KBaBi (P63/mmc, no. 194), (0001) facet
functional: r2SCAN+rVV10
surface energy: 0.40 J/m²

K6InP2 (I4/mcm, no. 140)
functional: r2SCAN+rVV10
ratio of the second-greatest to the greatest of the three principal plasma energies: 0.61
share of sunlight that a flat surface absorbs: 74 %
transmittance of daylight through a film 200 nm thick: 3 %
plasmonic quality −ε1/ε2 at 555 nm: 0.00
reflectance at 555 nm: 13 %
contrast of the reflectance between polarisations at 555 nm: 3 points

Zn3MoO4 (P-4m2, no. 115), temperature: 300
functional: r2SCAN+U
share of the heat-carrying phonons' scattering that is by four-phonon collisions at 300 K by the Boltzmann equation in r2SCAN+U: 18.3 %
free path beyond which half of the heat is carried at 300 K by the Boltzmann equation in r2SCAN+U: 44.5 nm
rise in the lattice thermal conductivity in r2SCAN+U at 300 K with one isotope of each element: 8.0 %

Cd2SeS (Pmc21)
functional: r2SCAN
volume: 27.1 Å³ per atom

LiLuMo3O8 (P63mc, no. 186)
functional: r2SCAN
calculated least direct gap: 1.60 eV

Zn2AsI (Pna21, no. 33)
functional: HSE06
calculated band gap: 2.32 eV

ScS (P-6m2, no. 187), spin-orbit: if heavy
functional: linear response in r2SCAN
electron-phonon coupling λ: 0.53
observed: ScS (rocksalt, Fm-3m): electron–phonon coupling constant 0.61 (ceramic, by McMillan's formula, specific heat with McMillan formula)

Fe3Pt (Fm-3m, no. 225), (211) facet
functional: r2SCAN
surface energy: 2.29 J/m²

CuFeSe2 (P-4m2, no. 115)
functional: r2SCAN
volume: 21.1 Å³ per atom
observed: CuFeSe2 (P-42c): volume 21.12 Å³/atom (diffraction)

CdIn (P63/mmc, no. 194)
functional: r2SCAN+rVV10
formation energy: 0.07 eV per atom

Ca2Cu2OI5 (C2/m, no. 12)
functional: r2SCAN+rVV10
density: 4.76 g/cm³
energy above competing phases: 135 meV/atom
cohesive energy: 3.47 eV/atom

CaAgO2 (Cmce, no. 64)
functional: r2SCAN
formation energy: -1.74 eV per atom

fergusonite LaNbO4 (C2/c)
functional: an independent-particle absorption spectrum (r2SCAN, shifted to HSE06's gap)
calculated height of the onset of absorption above the band gap: 0.09 eV
birefringence at 589 nm: 0.089
refractive index at 589 nm: 2.12
observed: refractive index 2.105 (at 589 nm, middle principal value)

Ge2AsSe (R-3m, no. 166)
functional: r2SCAN
formation energy: 0.04 eV per atom

ordered Mg0.5Cd0.5S (P-4m2, no. 115)
functional: r2SCAN
lattice thermal conductivity in its best direction at 300 K by the Boltzmann equation in r2SCAN: 13.08 W/(m K)

ordered Al2Ge0.5Si0.5As2 (R3m, no. 160), temperature: 500
functional: r2SCAN
lattice thermal conductivity along c at 500 K by the Boltzmann equation in r2SCAN: 31.77 W/(m K)